{"compound": "InAs (indium monoarsenide)", "method": "PBEsol+D3(BJ)-ATM", "atomic volume [A^3/atom]": 27.4, "lab value": "volume = 27.79 Å³/atom (diffraction)"}
{"compound": "ordered Hg₀.₂Zn₀.₈S", "space_group": "R3m", "method": "GGA-PBE", "atomic volume [A^3/atom]": 21.4}
{"compound": "L12 Ag₃Au", "space_group": "Pm3̄m", "method": "GGA-PBEsol", "atomic volume [A^3/atom]": 16.7}
{"compound": "ordered MnGa₀.₅Al₀.₅In", "space_group": "P4mm", "method": "MACE-MPA-0 (machine-learned potential)", "remark": "not the ground state", "atomic volume [A^3/atom]": 18.0}
{"compound": "Ta₂PtP₃F₃", "space_group": "Cm", "method": "PBE+D3(BJ)", "atomic volume [A^3/atom]": 16.1}
{"compound": "ordered Ga₀.₇₅Al₀.₂₅Te₀.₁₂₅Se₀.₈₇₅", "space_group": "P3m1", "system": "under 8 GPa pressure", "method": "PET-OMat-S+D3(BJ) (machine-learned potential)", "atomic volume [A^3/atom]": 21.5}
{"compound": "Mo₃W₄", "space_group": "Fmmm", "system": "+1% isotropic strain within the (001) plane", "method": "EAM (force field)", "atomic volume [A^3/atom]": 16.0}
{"compound": "MoSeS (molybdenum sulfoselenide)", "space_group": "C2/m", "system": "-1% isotropic strain within the (100) plane", "method": "PBE+D3(BJ)", "atomic volume [A^3/atom]": 18.3}
{"compound": "EuGe2-type calcium disilicide", "method": "LAK", "atomic volume [A^3/atom]": 21.7, "lab value": "volume = 22.25 Å³/atom (diffraction)"}
{"compound": "rock-salt GeS", "space_group": "Fm-3m", "method": "LDA", "atomic volume [A^3/atom]": 18.5, "lab value": "GeS (Pnma): volume = 20.54 Å³/atom (diffraction)"}
{"compound": "ordered PtSe₁.₇₅Te₀.₂₅", "space_group": "Cm", "method": "rev-vdW-DF2", "atomic volume [A^3/atom]": 21.2}
{"compound": "Sn₂ScSrSi₂", "space_group": "Amm2", "system": "-1.5% isotropic strain within the (001) plane", "method": "PET-OMat-S (machine-learned potential)", "atomic volume [A^3/atom]": 23.4}
{"compound": "MnCoTi2O6", "space_group": "R3", "method": "rigid-ion Morse (force field)", "atomic volume [A^3/atom]": 10.5}
{"compound": "VN (vanadium(III) nitride)", "space_group": "P6₃/mmc", "system": "starting from the P63/mmc structure", "method": "PET-OMat-S (machine-learned potential)", "atomic volume [A^3/atom]": 8.6, "lab value": "VN (Fm-3m): volume = 8.82 Å³/atom (293 K, diffraction)"}
{"compound": "cubic perovskite calcium metastannate", "method": "revTPSS", "atomic volume [A^3/atom]": 13.4, "lab value": "volume = 10.97 Å³/atom (diffraction)"}
{"compound": "Ge2Si", "space_group": "Pmn21", "system": "-1.5% uniaxial strain along [001]", "method": "Tersoff (force field)", "atomic volume [A^3/atom]": 21.6}
{"compound": "ordered PtS₀.₇₅Se₁.₂₅", "space_group": "P3m1", "method": "rev-vdW-DF2", "atomic volume [A^3/atom]": 19.6}
{"compound": "Ga₂AgLiO₄", "space_group": "P3m1", "method": "GGA-PBEsol", "atomic volume [A^3/atom]": 12.0}
{"compound": "Mn₂MgCa₂O₇", "space_group": "I4/mmm", "method": "PBE+U", "atomic volume [A^3/atom]": 11.2}
{"compound": "GaSb (gallium(III) antimonide)", "method": "PET-OMat-S (machine-learned potential)", "atomic volume [A^3/atom]": 30.0}
{"compound": "ordered Ga₀.₇₅Al₀.₂₅As", "space_group": "Pmm2", "system": "-1% isotropic strain within the (100) plane", "method": "PET-OMAD-S (machine-learned potential)", "atomic volume [A^3/atom]": 22.5}
{"compound": "hcp iridium", "system": "under 5 GPa pressure", "method": "GFN1-xTB (tight binding)", "atomic volume [A^3/atom]": 15.1, "lab value": "Ir (Fm-3m) at ambient pressure: volume = 14.15 Å³/atom (diffraction)"}
{"compound": "RbMnTe2", "space_group": "I-4m2", "system": "-1.5% biaxial strain in the (001) plane", "method": "LDA", "atomic volume [A^3/atom]": 31.4}
{"compound": "PtIn2", "space_group": "Fm-3m", "method": "PET-OMat-S (machine-learned potential)", "atomic volume [A^3/atom]": 22.5, "lab value": "volume = 21.48 Å³/atom (diffraction)"}
{"compound": "TiSi3O8", "space_group": "Cmmm", "method": "PBE+U", "atomic volume [A^3/atom]": 8.8}
{"compound": "Ag₃LiO₂", "space_group": "Pn3̄m", "method": "GGA-PBEsol", "atomic volume [A^3/atom]": 14.1, "lab value": "Ag3LiO2 (Ibam): volume = 14.10 Å³/atom (diffraction)"}
{"compound": "PbBaCs₂Cl₆", "space_group": "P4/mmm", "system": "under 4 GPa pressure", "method": "MACE-MPA-0 (machine-learned potential)", "atomic volume [A^3/atom]": 35.6}
{"compound": "HfTa₄C₅ (tetratantalum hafnium pentacarbide)", "space_group": "Immm", "system": "+0.5% [001] uniaxial strain", "method": "MACE-MPA-0 (machine-learned potential)", "atomic volume [A^3/atom]": 11.4}
{"compound": "ordered PtGe₀.₅Si₀.₅", "space_group": "P2₁/m", "system": "-0.5% isotropic strain within the (001) plane", "method": "AM05", "atomic volume [A^3/atom]": 15.5}
{"compound": "Cd2SnS2Te", "space_group": "Imm2", "method": "PET-OMat-S (machine-learned potential)", "atomic volume [A^3/atom]": 24.8}
{"compound": "MoC", "space_group": "P63/mmc", "method": "GGA-PBEsol", "atomic volume [A^3/atom]": 10.0}
{"compound": "cubic antiperovskite PbCa₃O", "method": "GGA-PBEsol", "atomic volume [A^3/atom]": 22.1, "lab value": "volume = 22.77 Å³/atom (diffraction)"}